DFT results

C14 ZrMn2 (space group P63/mmc), spins ferromagnetic | LDA | net moment: 0.34 μB/atom
LaCu2BiO2Se2 (space group Cmm2) | r2SCAN | hole mass (harmonic mean over directions): 1.375 m_e | median energy of the optical transitions: 4.871 eV
In5AlP2As4 (space group P4mm) | r2SCAN | energy of formation: -0.13 eV/atom
Ti2VMoSe8 (space group Pmm2) | r²SCAN+rVV10 | density: 5.650 g/cm³ | mean distance to the nearest neighbour: 2.530 Å | lattice constant a: 3.401 Å | lattice constant b: 12.79 Å | lattice constant c: 5.907 Å | mean distance from the Se site to its 3 nearest neighbours: 2.536 Å
La6BiSbSe6 (space group Cm) | PBEsol | mean electron mass: 0.46 m_e
Ir3Co4Rh (space group P4mm), at 3 GPa | r2SCAN | theoretical band gap: 0.00 eV
Pd4AgGa (space group Cmmm) | PBEsol | lowest optical phonon at the zone centre (negative if imaginary): 107.9 cm⁻¹
AgAlSe2 (space group P-4m2), +3% biaxial strain in the (001) plane, other dimensions held | HSE06 | theoretical smallest direct gap: 1.612 eV | median energy of the optical transitions: 6.434 eV | energy relative to the unstrained cell: 16.13 meV/atom | mean in-plane stress, positive in tension: 3.223 GPa; vs observed: unstrained AgAlSe2 (I-42d): band gap 2.55 eV
PtRu5Al6 (space group Cmmm) | MACE-MPA-0 (machine-learned potential) | energy of formation: -0.78 eV/atom
Sr2NiO2ClI (space group I4mm) | PBEsol | density of states within about 0.2 eV of the Fermi level: 0.410 states/eV per atom | spin polarisation near the Fermi level: -56.96 % | largest spin moment on one atom: 0.554 μB
TiCo6Ge6 (space group P6/mmm) | optB88-vdW | density of states within about 0.4 eV of the Fermi level: 0.762 states/eV per atom
V5Se4 (space group I4/m), at 12 GPa | PBEsol | density of states within about 0.2 eV of the Fermi level: 0.623 states/eV per atom
Pt4CoCu3O8 (space group R-3m) | BEEF-vdW (remark: doubtful) | net moment: 0.12 μB/atom
CaSrTi2O6 (space group P4/mmm) | SevenNet-0 (machine-learned potential) | volume: 12.0 Å³/atom
Nb7Ge (space group I4/mmm), uniaxially strained by +3% along [110] | PBEsol | volume: 17.3 Å³/atom
Cs2BaCd2Se4 (space group C2/m), in the unit cell of Cs2BaCd2Te4 | ωB97X | theoretical band gap: 6.33 eV
Hf2Nb2Ge3 (space group C2/m) | r2SCAN | density: 9.957 g/cm³ | mean distance to the nearest neighbour: 2.698 Å | lattice constant a: 10.73 Å | lattice constant b: 3.640 Å | lattice constant c: 7.042 Å | β of the conventional cell: 112.7 °
CaIrPb2 (space group Cmcm), -2% biaxial strain in the (001) plane | r2SCAN | lattice constant a: 4.296 Å | lattice constant b: 10.84 Å | lattice constant c: 8.232 Å | density: 11.21 g/cm³ | mean distance to the nearest neighbour: 2.896 Å | shortest distance from Ir to its first shell of neighbours: 2.832 Å
V2RuPt (space group Cmmm) | SevenNet-0 (machine-learned potential) | volume: 14.1 Å³/atom
Ni12In3Sn (space group P4/mmm) | r²SCAN+rVV10 | energy of formation: -0.07 eV/atom
VNbS2Se2 (space group P-3m1) | LDA | net moment: 0.00 μB/atom
ZnScPdNi (space group F-43m) | PBEsol | density of states within about 0.2 eV of the Fermi level: 0.661 states/eV per atom | mean Fermi velocity: 5.067 10⁵ m/s | elastic constant C11: 135.9 GPa | elastic constant C12: 140.0 GPa | elastic constant C44: 60.75 GPa
Sc2TaC2 (space group C2/c) | PET-MAD-S 1.6 (machine-learned potential) | lowest optical phonon at the zone centre (negative if imaginary): 135.1 cm⁻¹
In2AlTeSe2 (space group Cm), -3% isotropic strain within the (001) plane | r²SCAN+D3(BJ) | volume: 28.8 Å³/atom
TiPt3Au2 (space group Cmmm) | PET-OMat-S (machine-learned potential) | bulk modulus: 194 GPa
perovskite-type Mn4C, +3.6% strain along [001], no Poisson relaxation | r2SCAN (remark: doubtful) | energy relative to the unstrained cell: 1.745 meV/atom | uniaxial stress, positive in tension: 1.228 GPa
Ta5Pb (space group Cmmm) | PBEsol (remark: without LO-TO splitting) | top optical phonon: 192 cm-1
AgBiSiSe4 (space group C2), ordered variant in C2 | PBEsol | volume: 26.5 Å³/atom
FeNi6Ge (space group P4/mmm), +0.8% uniaxial strain along [001] | MACE-MPA-0 (machine-learned potential) | energy relative to the unstrained cell: 0.316 meV/atom | uniaxial stress, positive in tension: 1.123 GPa
C14H8ClNO2 (space group P212121), at 4.5 GPa | r²SCAN+D3(BJ) | lattice constant a: 6.541 Å | lattice constant b: 6.580 Å | lattice constant c: 20.71 Å | density: 1.920 g/cm³ | mean distance to the nearest neighbour: 1.181 Å | shortest distance from Cl to its first shell of neighbours: 1.722 Å; vs observed: C14H8ClNO2 (P212121): a = 6.819, b = 7.706, c = 21.749 Å (294 K, diffraction, on the paper's own axes)
Nb2MoNi (space group P4/mmm) | OFR2 | theoretical band gap: 0.00 eV
LaAg2Ga2 (space group I4/mmm) | SCAN+rVV10 | volume: 20.5 Å³/atom